[r2SCAN] MgCu3Zn3 (I-43m, No. 217): atomic volume = 14 Å³/atom
[r2SCAN] YAl15N16 (P-42m, No. 111): atomic volume = 11 Å³/atom
[HSEsol] K8Ba8Nb7ReS32 (Pm, No. 6), spin-restricted: atomic volume = 28 Å³/atom
[r2SCAN] Mo3Co3N (Fd-3m, No. 227): atomic volume = 12 Å³/atom
[PBE0] CoAlO3 (R3c, No. 161): atomic volume = 8 Å³/atom
[r2SCANh] Mg31Ti8SnN32 (P1): atomic volume = 12 Å³/atom
[r2SCAN] B2 TiOs (Pm-3m, No. 221): atomic volume = 15 Å³/atom [observed: volume 14.61 Å³/atom (diffraction)]
[HSE06] BaPb3Co5Mn3F24 (P1, No. 1): atomic volume = 15 Å³/atom